First-principles data

## orthorhombic Cd2Mg2S3Se (space group Pmm2)
LDA results
volume: 18.8 Å³/atom

## hexagonal Cu5Mg (space group P-62m)
EAM (force field) results
volume: 14.1 Å³/atom

## orthorhombic Mg2Pt3Zn3 (space group Amm2)
PBEsol results
volume: 15.2 Å³/atom

## SrSiO3 (space group P212121)
rigid-ion Morse (force field) results
volume: 14.9 Å³/atom
experiment: SrSiO3 (C2/c): volume = 14.87 Å³/atom (293 K, diffraction)

## Ba2IrNiO6 (space group Fm-3m)
r2SCAN results
volume: 13.0 Å³/atom

## Ca3N2 (space group P-3m1)
revTPSS results
volume: 17.6 Å³/atom

## tetragonal Au4Sc (space group I4/m)
PET-MAD-S 1.6 (machine-learned potential) results
volume: 17.9 Å³/atom

## CdZn3Se2Te2 (space group R3m), +2.25% uniaxial strain along [11-20]
r2SCAN+D3(BJ) results
volume: 26.9 Å³/atom